La2BiSb (P4/mmm, #123); DFT (PBEsol); formation energy per atom: -1.16 eV atom⁻¹
Fr2LuAgI2Br4 (I4/mmm, #139); r2SCAN+SOC; formation energy per atom: -1.76 eV atom⁻¹
Sn3InO (Pm-3m, #221); HSE06 hybrid DFT; formation energy per atom: -0.12 eV atom⁻¹
ZnLaYAl (F-43m, #216); SCAN (remark: doubtful: it includes the strain energy of another functional's geometry); formation energy per atom: -0.40 eV atom⁻¹
Ba2GaTaO6 (Fm-3m, #225); DFT (PBEsol); formation energy per atom: -2.88 eV atom⁻¹
Zn2Sb2O7 (C2/m); SevenNet-0 (machine-learned potential); formation energy per atom: -1.33 eV atom⁻¹
211 MAX phase V2AlC; RPA@r2SCAN; formation energy per atom: -0.54 eV atom⁻¹ [observed: formation enthalpy = -188 kJ/mol (give or take 0.037, at 298 K, from a reaction's equilibrium temperature)]
Pd2AgSb (Fm-3m); GAM; formation energy per atom: -0.39 eV atom⁻¹